Simulation summary

As measured, ZrOS (P213) has a volume of 15.40 Å³/atom (diffraction). According to DFT-PBEsol, ZrOS in #119 has an average volume per atom of 18.7 Å^3/atom. According to PET-OMat-S (machine-learned potential), LaIr₃GeSi in #191 (-3% biaxial strain in the (0001) plane) has an average volume per atom of 16.8 Å^3/atom. At the DFT-r2SCAN level, Ta₃NbN₄O₄ in #8 shows an average volume per atom of 13.5 Å^3/atom. At the DFT-PBE level, SnCd₂Zn₃O₆ in #156 shows an average volume per atom of 14.9 Å^3/atom. In experiments on unstrained V3Si (Pm-3n), the volume is 13.24 Å³/atom (diffraction). According to DFT-PBEsol, A15 V₃Si (+2% biaxial strain in the (001) plane) has an average volume per atom of 12.8 Å^3/atom. According to DFT-r2SCAN, CsCl-type CoAl has an average volume per atom of 11.2 Å^3/atom. Experiment gives Ca (Fm-3m) at ambient pressure a volume of 43.93 Å³/atom (298 K, diffraction). At the MEAM (force field) level, fcc Ca in #225 (at 4 GPa) shows an average volume per atom of 37.3 Å^3/atom. According to SevenNet-l3i5 (machine-learned potential), Sn₄Ge₃Si₅ in #8 has an average volume per atom of 27.4 Å^3/atom. At the optB88-vdW level, ordered InAs₀.₅Sb₀.₅ in #156 (at 4.5 GPa) shows an average volume per atom of 30.6 Å^3/atom. According to DFT-PBE, RuPt₄ in #139 (+0.75% biaxial strain in the (001) plane) has an average volume per atom of 15.3 Å^3/atom. According to PET-OMat-S (machine-learned potential), Ge₂Sb₂Te₅ in #8 has an average volume per atom of 32.3 Å^3/atom. At the SevenNet-0 (machine-learned potential) level, CoNiSi₄ in #227 shows an average volume per atom of 13.1 Å^3/atom. At the MACE-MPA-0 (machine-learned potential) level, GeSi3 in C2/m (-1.5% uniaxial strain along [100]) shows an average volume per atom of 20.9 Å^3/atom. In experiments on GeTe (Fm-3m) at ambient pressure, the volume is 26.81 Å³/atom (diffraction). According to SevenNet-l3i5 (machine-learned potential), alpha-GeTe (at 1 GPa) has an average volume per atom of 27.4 Å^3/atom. When Na3Sb (P63/mmc) is measured, the volume is 29.48 Å³/atom (diffraction). At the DFT-r2SCAN level, Na3As-type Na₃Sb shows an average volume per atom of 29.1 Å^3/atom. When unstrained BaTiO3 (Pm-3m) is measured, the volume is 13.14 Å³/atom (298 K, diffraction). At the PET-OMAD-S (machine-learned potential) level, cubic BaTiO₃ (+3% uniaxial strain along [111]) shows an average volume per atom of 12.8 Å^3/atom.